{"compound": "PbGe7", "space_group": "P3m1", "system": "3 GPa", "method": "PET-OMAD-S (machine-learned potential)", "V/N [Å3/atom]": 23.7}
{"compound": "cubic BiFeO3", "method": "DFT (PBE)", "electronic density of states near the Fermi level (within about 0.2 eV) [states/eV per atom]": 0.536, "spin polarization around the Fermi energy [%]": -59.39, "maximum atom-resolved spin moment [Bohr magnetons]": 2.616, "ΔE relative to Pnma [meV atom⁻¹]": 111.6, "measured": "BiFeO3 (rhombohedrally distorted perovskite, R3c): ordered moment 4.11 μB (single crystal, for Fe)"}
{"compound": "Ga4PBi2Sb", "space_group": "I-42m", "system": "+3% axial strain in the [001] direction", "method": "DFT (PBE)", "V/N [Å3/atom]": 29.4}
{"compound": "Zn6SSe4Te", "space_group": "P3m1", "method": "DFT (PBE)", "crystal density [g/cm^3]": 5.014, "avg. NN distance r_NN [angstrom]": 2.470, "unit-cell edge length a [angstrom]": 4.069, "unit-cell edge length c [angstrom]": 20.04, "⟨d_NN⟩ (Zn site, 4-fold coordination) [angstrom]": 2.498}
{"compound": "ordered Cd0.25Zn0.75S", "space_group": "P3m1", "system": "-2.4% axial strain in the [1-100] direction", "method": "DFT (r2SCAN)", "computed smallest direct gap [eV]": 2.004, "measured": "Cd0.25Zn0.75S (alloy, P63mc): band gap 3.2 eV (film, optical absorption)"}
{"compound": "HfSi3N4", "space_group": "P4/mmm", "method": "SevenNet-l3i5 (machine-learned potential)", "remark": "doubtful: it relaxed to a cell whose proportions differ from the given one's by over 8%", "V/N [Å3/atom]": 11.0}
{"compound": "LiInIr4O8", "space_group": "F-43m", "system": "(001) in-plane biaxial strain of -2%", "method": "DFT (PBE)", "V/N [Å3/atom]": 12.4}
{"compound": "VTa2N3", "space_group": "P-6m2", "method": "DFT (PBE)", "softest optical mode frequency at q = 0 (negative if unstable) [cm^-1]": 127.1}
{"compound": "Sc2GeSiO7", "space_group": "Cm", "system": "(001) in-plane biaxial strain of +1.6%", "method": "DFT (PBEsol)", "unit-cell edge length a [angstrom]": 6.566, "lattice constant b [angstrom]": 8.742, "unit-cell edge length c [angstrom]": 4.756, "crystal density [g/cm^3]": 3.780, "avg. NN distance r_NN [angstrom]": 1.756, "min. Si–1NN distance [angstrom]": 1.616}
{"compound": "Ce3ZrO8", "space_group": "C2/m", "system": "(100) in-plane biaxial strain of -1.5%", "method": "PET-OMat-S (machine-learned potential)", "V/N [Å3/atom]": 12.8}
{"compound": "AlN", "space_group": "P-6m2", "method": "r²SCAN+rVV10", "stiffness matrix element C44 [GPa]": 37.63, "Poisson's ratio (Hill)": 0.285, "measured": "AlN (P63mc): Poisson's ratio 0.245 (ceramic, hot pressed, nearly 100% dense)"}
{"compound": "LiNbO2", "space_group": "P63/mmc", "system": "-1.2% uniaxial strain along [0001]", "method": "DFT (PBEsol)", "V/N [Å3/atom]": 9.3, "measured": "unstrained LiNbO2 (P63/mmc): volume 9.66 Å³/atom (diffraction)"}
{"compound": "SrCaTa2O6", "space_group": "Imm2", "method": "SevenNet-l3i5 (machine-learned potential)", "V/N [Å3/atom]": 13.0}
{"compound": "defect chalcopyrite CdAl2S4", "space_group": "I-4", "system": "at 2 GPa", "method": "DFT (PBEsol)", "static ε_r": 8.2}
{"compound": "PdNi3", "space_group": "Fm-3m", "system": "at 3 GPa", "method": "DFT (PBE)", "net magnetic moment μ [Bohr magnetons per atom]": 0.53, "measured": "Ni0.75Pd0.25 (alloy, Fm-3m) at ambient pressure: saturation moment per atom 0.59 μB"}
{"compound": "Ru3Te5Se", "space_group": "Cm", "method": "PET-OMat-S (machine-learned potential)", "E_f [eV/atom]": -0.23}
{"compound": "alpha-WB", "space_group": "I41/amd", "method": "DFT (PBEsol)", "electronic density of states near the Fermi level (within about 0.2 eV) [states/eV per atom]": 0.297}
{"compound": "BiInS2Te", "space_group": "Imm2", "system": "at 1 GPa", "method": "DFT (PBE)", "computed bandgap [eV]": 1.06}
{"compound": "Zr3VN", "space_group": "Cmcm", "system": "with the lattice vectors of Zr3AlN", "method": "DFT (PBEsol)", "net magnetic moment μ [Bohr magnetons per atom]": 0.47}
{"compound": "thiospinel MgCr2S4", "system": "5 GPa", "method": "DFT (PBE)", "net magnetic moment μ [Bohr magnetons per atom]": 0.86}
{"compound": "Li2AuAs", "space_group": "Fm-3m", "method": "SevenNet-0 (machine-learned potential)", "V/N [Å3/atom]": 15.7}
{"compound": "TaS", "space_group": "P63/mmc", "method": "SCAN", "V/N [Å3/atom]": 15.1}
{"compound": "NaCl-type LiH", "system": "-0.8% axial strain in the [111] direction", "method": "GW (G₀W₀@LDA)", "computed bandgap [eV]": 4.62}
{"compound": "delafossite AgGaO2", "space_group": "R-3m", "method": "optB88-vdW", "G_VRH [GPa]": 44.76, "Young's modulus E in the Hill approximation [GPa]": 121.3, "stiffness matrix element C11 [GPa]": 226.5, "stiffness matrix element C12 [GPa]": 83.09, "stiffness matrix element C13 [GPa]": 68.34}